Computed values

According to N12, the cesium titanium vanadium fluoride Cs4TiVF10 (C2/m) (using the Rb4TiVF10 cell parameters) has a net magnetic moment of 0.19 μB per atom. At the HSE06 level, FeIr8 intermetallic (I4/mmm) (biaxial ε∥ = +1%, (001) plane) shows a net magnetic moment of 0.18 μB per atom. At the WC level, MnCu4ZnInGa (P4/mmm) shows a net magnetic moment of 0.43 μB per atom. According to GGA-PBEsol, the manganese boride Mn5B2 (C2/c) (uniaxially strained by +3% along [010]) has a net magnetic moment of 0.24 μB per atom. According to r²SCAN, MnGeS3 (Cmcm) has a net magnetic moment of 0.72 μB per atom. At the PBE+U level, EuIr4Rh4Co4 intermetallic (I4/mmm) shows a net magnetic moment of 0.27 μB per atom. According to MS-B86bl, the hafnium chromium nitride HfCr2N (Cm) (remark: doubtful) has a net magnetic moment of 0.53 μB per atom. According to rVV10, the copper niobium sulfide Cu3Nb2S8 (P-3m1) has a net magnetic moment of 0.17 μB per atom. According to PBEsol+SOC, GdSn (Pm-3m) has a net magnetic moment of 3.57 μB per atom. At the LDA level, MgCu2ZnO4 (C2) (remark: doubtful) shows a net magnetic moment of 0.00 μB per atom. At the PBEsol+SOC level, Fe14CoNi (I4/mmm) (+2% biaxial strain in the (001) plane) shows a net magnetic moment of 2.26 μB per atom. According to r²SCAN, the cesium manganese iron chloride CsMnFeCl6 (P312) (remark: not the ground state) has a net magnetic moment of 1.11 μB per atom. According to HSE06, the hafnium manganese sulfide Hf2MnS4 (C2/m) has a net magnetic moment of 0.60 μB per atom. At the SCAN+rVV10 level, Fe2CoNi (P4/mmm) (on the lattice of Fe2NiPt) shows a net magnetic moment of 2.05 μB per atom. According to MS0, the uranium manganese germanide UMn2Ge2 (I4/mmm) has a net magnetic moment of 1.22 μB per atom. As measured, UMn2Ge2 (I4/mmm) has a saturation moment per atom of 1.23 μB (single crystal, pulsed-field magnetisation along the easy c axis). According to LDA, the strontium copper oxide SrCuO2 (Cmcm) has a net magnetic moment of 0.00 μB per atom. According to GGA-PBEsol, the calcium copper oxide Ca4CuO5 (I4/m) (using the Ca4AgO5 cell parameters) has a net magnetic moment of 0.10 μB per atom. At the SOGGA level, Cr2Co3Ir3 (Fmmm) (+2.25% uniaxial strain along [100], other dimensions held) (remark: doubtful) shows a net magnetic moment of 0.03 μB per atom. According to GGA-PBEsol, MoPO5 (C2/c) (at 2 GPa) has a net magnetic moment of 0.14 μB per atom. According to GGA-PBEsol, Mn2AlB2 MAB phase (Cmmm) has a net magnetic moment of 0.14 μB per atom. At the TASK level, CoRh intermetallic (P-3m1) shows a net magnetic moment of 1.36 μB per atom. According to OFR2, the magnesium manganese zinc nitride MgMnZn2N (P4/mmm) (using the MgMnNi2N cell parameters) has a net magnetic moment of 0.47 μB per atom. At the r²SCAN level, Co7LiCu4 (Pmm2) shows a net magnetic moment of 1.02 μB per atom. According to GGA-PBEsol, FeCoPd4Ni10 (C2/m) (+0.5% uniaxial strain along [010]) has a net magnetic moment of 0.74 μB per atom. According to r²SCAN, the lanthanum chromium cobalt phosphide La2CrCo3P4 (P-4m2) (remark: doubtful) has a net magnetic moment of 0.25 μB per atom. According to LDA, FeRhPdMn (I-4m2) (at 9 GPa) has a net magnetic moment of 0.02 μB per atom. According to SOGGA11, Fe5Co2Ni intermetallic (I4/mmm) has a net magnetic moment of 2.10 μB per atom. According to GGA-PBEsol, LuNi5 intermetallic (P6/mmm) (uniaxially strained by +3% along [0001]) has a net magnetic moment of 0.23 μB per atom. At the HSE06 level, Mn2PtAl3 intermetallic (Pmmm) (AFM ↑↓↑↓) shows a net magnetic moment of 0.00 μB per atom. At the r²SCAN level, LaCr2Si2 (I4/mmm) (+1.6% uniaxial strain along [110]) shows a net magnetic moment of 0.00 μB per atom. According to r²SCAN, Mn3Fe3Ga2 intermetallic (Pmmm) has a net magnetic moment of 1.96 μB per atom. According to GGA-PBEsol, FeNiSe4 (P21/c) has a net magnetic moment of 0.01 μB per atom.